Computed values

TiSe₂ (titanium(IV) selenide) in P3̄m1, trigonal, in the unit cell of TiS₂ by PBE+D3(BJ) → mean nearest-neighbor separation 2.490 Å, ⟨d⟩ from the Se site to its 3 NNs 2.490 Å
TiNi₂AuZn₂ in P4mm, tetragonal, (100) in-plane biaxial strain of -1.6% by PBE (remark: doubtful) → strain energy 1.761 meV atom⁻¹
GaAlNP in Pmm2, orthorhombic by PBE → G_VRH 65.50 GPa, E_VRH 164.6 GPa, isotropic Poisson ratio (VRH) 0.256, Vickers hardness (empirical model) 9.891 GPa, isotropic aggregate VP 7.260 km/s, transverse sound velocity vt of the polycrystalline aggregate 4.156 km/s
KScZr₂O₆ in Amm2, orthorhombic by SCAN → me* 1.63 m₀
CdS in P63mc, +1.5% uniaxial strain along [0001], other dimensions held by PBEsol → mean nearest-neighbor separation 2.530 Å, minimum distance from S to its nearest neighbors 2.529 Å, longest S–X distance (X = first-shell neighbor) 2.536 Å
MoSiC₂ in P4̄m2, tetragonal, (001) in-plane biaxial strain of +3% by PBE → V/N 12.2 Å3/atom
BaSrTi₂O₆ (BST 50/50) in Pmm2, orthorhombic, external pressure of 6 GPa by PBEsol → longest Ba–X distance (X = first-shell neighbor) 2.808 Å, (V − V0)/V0 -3.459 %
Sn₂Si₄C₅Ge in P3m1, trigonal, (0001) in-plane biaxial strain of +3% by PBE → average DOS within approximately ±0.4 eV of the Fermi level 0.083 states/eV per atom, strain energy 22.21 meV atom⁻¹, avg. in-plane stress (+ = tension) 8.516 GPa
4H-gold in P6₃/mmc, hexagonal, uniaxially strained by +1.5% along [0001] by RPBE → avg. Fermi velocity vF 13.43 10⁵ m/s
cubic perovskite YAlO3 in Pm-3m by PBEsol → incompressibility 215 GPa; vs expt.: YAlO3 (Pnma): bulk modulus = 192 GPa
In4Ga3AlN8 in Pm by GFN1-xTB (tight binding) → minimum optical phonon frequency ω_min at the Γ point (imaginary modes negative) 62.99 cm⁻¹
TiPtPd₂Ge₂ in P2/m, monoclinic by PET-OMAD-S (machine-learned potential) → ΔEf -0.50 eV/atom
In₂Ga₂SSe₃ in P3m1, trigonal by PBE+D3(BJ) (remark: without LO-TO splitting) → highest optical phonon frequency at Γ 290 cm⁻¹
KSrHfBiO₆ in F4̄3m, cubic, (111) in-plane biaxial strain of +0.75% by PBE → strain energy 1.096 meV atom⁻¹, avg. in-plane stress (+ = tension) 1.829 GPa
bunsenite (nickelous oxide), (110) in-plane biaxial strain of -1% by rigid-ion Morse (force field) → V/N 9.1 Å3/atom; vs expt.: unstrained NiO (Fm-3m): volume = 9.12 Å³/atom (diffraction)
Mn2CoAgSb2 in R3m, -1% uniaxial strain along [11-20] by PBE → average DOS within approximately ±0.2 eV of the Fermi level 0.339 states/eV per atom, near-EF spin polarization 70.22 %, maximum site-projected spin moment 3.840 μB, strain energy 0.417 meV atom⁻¹, stress along the uniaxial loading direction (positive for tension) -0.706 GPa
β-lithium aluminide in Fd3̄m, cubic by TPSS → V/N 15.7 Å3/atom
beta-copper monochloride by PBE0 → calculated minimum direct band gap 2.330 eV; vs expt.: CuCl (zincblende, F-43m): band gap = 3.43 eV (4.2 K, direct)
Pb₃SiC₂ in P3m1, trigonal by PET-OMat-S (machine-learned potential) (remark: doubtful: it includes the strain energy of another functional's geometry) → ΔEf 0.81 eV/atom
SrBi₂O₄, 2D sheet, biaxial in-plane strain ε = +1.5% by PBE → IP 4.73 eV
BaSrZr₂O₆ in P4/mmm, tetragonal, external pressure of 1.5 GPa by rSCAN → calculated Eg 3.80 eV
Mo₂S₃Te in P3m1, trigonal by GW (G0W0 from PBE) → calculated minimum direct band gap 1.387 eV
Cd₃ZnS₂Se₂ in R3m, rhombohedral, (112̄0) in-plane biaxial strain of +3% by Stillinger-Weber (force field) → V/N 25.7 Å3/atom
TiSi (titanium monosilicide) in Cmmm, orthorhombic by PBE → average DOS within approximately ±0.2 eV of the Fermi level 0.564 states/eV per atom
In₂GaTe₂Se in Immm, orthorhombic, uniaxially strained by +1.5% along [010] by r2SCAN → a 4.205 Å, lattice constant b 6.200 Å, lattice parameter c 12.57 Å, ρ_calc 6.420 g/cc, mean nearest-neighbor separation 2.916 Å, minimum distance from Ga to its nearest neighbors 2.942 Å
Li₂TaNbO₆ in Pmm2, orthorhombic by PBE (remark: doubtful: it includes the strain energy of another functional's geometry) → ΔEf -2.57 eV/atom
IrPt₃Ni₄Si₈ in Pm, monoclinic, uniaxially strained by -0.8% along [100] by PBEsol → average DOS within approximately ±0.4 eV of the Fermi level 0.267 states/eV per atom, strain energy 0.656 meV atom⁻¹, stress along the uniaxial loading direction (positive for tension) -1.966 GPa
ScGe2SbTe5 in P3m1, -2.4% biaxial strain in the (0001) plane by rVV10 → a 4.181 Å, lattice parameter c 17.62 Å, ρ_calc 5.913 g/cc, mean nearest-neighbor separation 2.937 Å, minimum distance from Te to its nearest neighbors 2.903 Å, longest Te–X distance (X = first-shell neighbor) 3.152 Å
Ga₃Al₂As₅ in R3m, rhombohedral by PBEsol → ΔEf -0.36 eV/atom
SrMn₂P₂O₈ in P3̄, trigonal by r2SCAN → magnetic moment 0.00 μB per atom
PbSi₃C₂Ge₂ in P3m1, trigonal by PBE (remark: doubtful: it includes the strain energy of another functional's geometry) → ΔEf 0.62 eV/atom
Li₈SiGeO₈ in Amm2, orthorhombic, uniaxially strained by +0.5% along [010] by PBE → a 6.016 Å, lattice constant b 7.774 Å, lattice parameter c 7.365 Å, ρ_calc 2.741 g/cc, mean nearest-neighbor separation 1.824 Å, minimum distance from Ge to its nearest neighbors 1.782 Å